Benchmark for Li2BaCd2Ge2 (R-3m)

### Lattice constant c
| source | value | notes |
|---|---|---|
| r²SCAN | 26.25 Å | calculated |
| GGA-PBEsol | 25.81 Å | calculated |
| experiment | 26.119 Å | single crystal, 200 K, single-crystal X-ray diffraction |

### Lattice constant a
| source | value | notes |
|---|---|---|
| GGA-PBEsol | 4.551 Å | calculated |
| r²SCAN | 4.592 Å | calculated |
| experiment | 4.593 Å | single crystal, 200 K, single-crystal X-ray diffraction |